Calculated properties

With HSE06, we obtain for orthorhombic CoC4N6 (No. 58) a theoretical maximum bandgap in the neighbourhood of the Fermi energy of 4.032 eV, a theoretical ε(lowest unoccupied) − ε(highest occupied) of 4.032 eV and a highest spin moment of any atom of 0.895 Bohr magnetons. Measurements on CoC4N6 (Pnnm) find an ordered moment of 2.67 μB (for Co, neutron powder diffraction).
With DD-RSH-CAM, we obtain for Se(O) (site 2 of 2) in tetragonal Pb3O4 (1 in 16) a theoretical maximum bandgap in the neighbourhood of the Fermi energy of 2.528 eV and a theoretical ε(lowest unoccupied) − ε(highest occupied) of 2.528 eV. As measured, undoped Pb3O4 (red lead, P42/mbc) has a band gap of 2.25 eV.
Calculations on monoclinic ordered Sn0.125Si0.875C (No. 5) with r2SCAN yield a theoretical maximum bandgap in the neighbourhood of the Fermi energy of 1.837 eV and a theoretical ε(lowest unoccupied) − ε(highest occupied) of 1.837 eV.
Calculations on Al substituting for Zn in ZnSb2 (P43212) (1 in 8) with HSE06 (remark: doubtful) yield a theoretical maximum bandgap in the neighbourhood of the Fermi energy of 0.860 eV.
Calculations on neutral V(Te) (site 4 of 5) in monoclinic Ge6STe5 (No. 6) (24-atom cell) with LDA yield a theoretical maximum bandgap in the neighbourhood of the Fermi energy of 0.363 eV and a theoretical ε(lowest unoccupied) − ε(highest occupied) of 0.363 eV.
Calculations on orthorhombic ordered Sn0.25Si0.25Ge0.5 (No. 26) with r2SCAN50 yield a theoretical maximum bandgap in the neighbourhood of the Fermi energy of 2.253 eV and a theoretical ε(lowest unoccupied) − ε(highest occupied) of 2.253 eV.
Calculations on Ba2RuInO6 (Fm-3m) with PBE0 (remark: not the ground state) yield a theoretical maximum bandgap in the neighbourhood of the Fermi energy of 3.153 eV, a theoretical ε(lowest unoccupied) − ε(highest occupied) of 3.153 eV and a highest spin moment of any atom of 2.124 Bohr magnetons.
Calculations on tetragonal ordered In0.5Ga0.25Al0.25P (No. 121) with r2SCAN yield a theoretical maximum bandgap in the neighbourhood of the Fermi energy of 1.841 eV and a theoretical ε(lowest unoccupied) − ε(highest occupied) of 1.841 eV. When In0.5Ga0.25Al0.25P (alloy, F-43m) is measured, the band gap is 2.25 eV (disordered alloy, at direct-indirect crossover composition).
Calculations on chalcopyrite CuAlS2 (I-42d) with DD-r2SCANH yield a theoretical maximum bandgap in the neighbourhood of the Fermi energy of 3.476 eV and a theoretical ε(lowest unoccupied) − ε(highest occupied) of 3.476 eV. Experimentally, it has a band gap of 3.46 eV (chalcopyrite).
With HSE06, we obtain for neutral Ra(Hf) in cubic RaHfO3 (No. 221) (35-atom cell) a theoretical maximum bandgap in the neighbourhood of the Fermi energy of 4.034 eV, a theoretical ε(lowest unoccupied) − ε(highest occupied) of 0.450 eV, a total spin moment per cell of 2 Bohr magnetons and a highest spin moment of any atom of 0.341 Bohr magnetons.
Calculations on tetragonal ordered In0.25Ga0.25Al0.5N (No. 121) with HSE06 yield a theoretical maximum bandgap in the neighbourhood of the Fermi energy of 3.164 eV and a theoretical ε(lowest unoccupied) − ε(highest occupied) of 3.164 eV.
With HISS, we obtain for Bi2Ge3O9 (P63/m) a theoretical maximum bandgap in the neighbourhood of the Fermi energy of 5.188 eV and a theoretical ε(lowest unoccupied) − ε(highest occupied) of 5.188 eV.
With HSE06, we obtain for As(O) (next to 1 Bi and 2 Mg) in monoclinic MgBi2O4 (No. 12) (1 in 16) a theoretical maximum bandgap in the neighbourhood of the Fermi energy of 0.701 eV, a theoretical ε(lowest unoccupied) − ε(highest occupied) of 0.701 eV, a total spin moment per cell of 1 Bohr magnetons and a highest spin moment of any atom of 0.511 Bohr magnetons.
With DSH, we obtain for V substituting for Ti in Zn2TiO4 (P4322) (1 in 4) (remark: doubtful) a theoretical maximum bandgap in the neighbourhood of the Fermi energy of 4.906 eV. In experiments on undoped Zn2TiO4 (cubic inverse spinel, Fd-3m), the optical gap is 3.44 eV (direct Tauc plot, phase assigned within multiphase powder, diffuse reflectance Tauc plot).
Calculations on monoclinic ordered Ga0.25Al0.75As0.625Sb0.375 (No. 8) with HSE06 yield a theoretical maximum bandgap in the neighbourhood of the Fermi energy of 1.267 eV and a theoretical ε(lowest unoccupied) − ε(highest occupied) of 1.267 eV.
With r2SCAN-L, we obtain for neutral V(Ga) (next to 3 As and 1 P) in orthorhombic Ga3P2As (No. 31) (24-atom cell) a theoretical maximum bandgap in the neighbourhood of the Fermi energy of 0.919 eV and a theoretical ε(lowest unoccupied) − ε(highest occupied) of 0.000 eV.